DFT results

Cu, (0001)-cut slab, ca. 14 Å thick; DFT (LDA); work function: 5.12 eV
Fe, (001) film, about 13 Å thick, with Mo for the outermost Fe; DFT-PBE; work function: 4.66 eV
tetragonal Ir2LaAs2 (No. 129), (110) slab, slab thickness = 8.7 Å; PW91; work function: 4.00 eV
monoclinic CoRuGeSi (No. 4), (100) slab, slab thickness = 4.6 Å; DFT-PBEsol; work function: 4.58 eV
Mn2Fe3 (C2/m), (001) surface, 13.3 Å film; DFT-PBEsol; work function: 4.09 eV
γ-TiCu (P4/nmm), (101) surface, 16.6 Å film; DFT-PBE; work function: 4.29 eV
AuPd, (11-20)-cut slab, t_film ≈ 8 Å, surface ∥ parent {110}_cubic, outermost Pd → Pt; DFT-PBEsol; work function: 5.35 eV
rhombohedral MoLiC2 (No. 166), (11-20) slab, slab thickness = 4.6 Å; DFT-r2SCAN; work function: 4.75 eV
cubic NiO (No. 225), (110) slab, slab thickness = 5.8 Å; DFT-PBEsol (remark: not the ground state); work function: 4.79 eV; vs measured: NiO (NaCl type, Fm-3m): work function = 5.55 eV
TiVS2Se2, sheet; DFT-PBEsol; work function: 5.33 eV
rhombohedral SnPbSe2Te (No. 160), isolated sheet, 2 layers thick; r2SCAN+rVV10+SOC (remark: doubtful); work function: 6.02 eV
B20 MnSi (No. 198), (001) slab, slab thickness = 6.7 Å; DFT-PBEsol; work function: 4.39 eV
graphite (C) (No. 194), isolated sheet, 2 layers thick; DFT (LDA); work function: 4.52 eV; vs measured: C (graphene, P63/mmc): work function = 4.34 eV (monolayer, film)
cubic SnCuMg (No. 216), (110) slab, slab thickness = 4.4 Å; DFT-PBEsol; work function: 4.18 eV
trigonal ZrTe2 (No. 164), isolated sheet, 2 layers thick; DFT (LDA); work function: 5.14 eV
VO2(R), (001) slab, slab thickness = 8.2 Å; revPBE; work function: 4.29 eV; vs measured: VO2 (P21/c): work function = 4.81 eV
TaC, (11-20)-cut slab, t ≈ 8 Å, outermost Ta atoms replaced with W; DFT-PBE; work function: 4.58 eV
monoclinic TiHf2N3 (No. 12), (100) slab, slab thickness = 19.9 Å; vdW-DF-cx; work function: 2.43 eV
NiAs-type VP (P63/mmc), (10-10) surface, 10.7 Å film; DFT-PBEsol; work function: 4.81 eV
orthorhombic IrGe (No. 62), (001) slab, slab thickness = 12.5 Å; rev-vdW-DF2; work function: 4.82 eV
orthorhombic NiCoSi2 (No. 25), (110) slab, slab thickness = 8.6 Å; DFT-PBE; work function: 4.75 eV
B20 NiSi (No. 198), (001) slab, slab thickness = 4.5 Å; DFT (LDA); work function: 4.86 eV; vs measured: NiSi (Pnma): work function = 4.84 eV
MnP, (001) film, about 9 Å thick, with As for the outermost P; DFT-PBEsol (remark: doubtful: the cells may be in different spin or electronic states, so their differences needn't come from the stated change); work function: 4.92 eV
Mg3Sn (P63/mmc), (0001) surface, 7.7 Å film; DFT-PBE; work function: 3.30 eV
monoclinic SnZrS4 (No. 10), isolated sheet, 3 layers thick; DFT (LDA); work function: 6.70 eV
tetragonal NiCo3 (No. 123), (110) slab, slab thickness = 3.4 Å; vdW-DF-cx; work function: 4.38 eV
fluorite-type CoSi2, (110) slab, slab thickness = 9.4 Å; DFT-PBE; work function: 4.89 eV; vs measured: CoSi2 (Fm-3m): work function = 4.55 eV (polycrystal)
monoclinic NiPdGeSi (No. 11), (010) slab, slab thickness = 3.4 Å; DFT-r2SCAN; work function: 4.73 eV
face-centered cubic Ag, (001) slab, slab thickness = 4.1 Å; DFT-PBE; work function: 4.54 eV; vs measured: work function = 4.64 eV (fcc, single crystal, (001) face)
monoclinic Si4CGe3 (No. 8), (010) slab, slab thickness = 5.5 Å; r2SCAN+D3(BJ)-ATM; work function: 5.11 eV
LaSbTe, (100) film, about 9 Å thick (on the ordered crystal's own axes), with P for the outermost Te; DFT-PBE; work function: 4.27 eV
TaW2 (P-3m1), (10-10) surface, 3.9 Å film; DFT-PBE; work function: 4.36 eV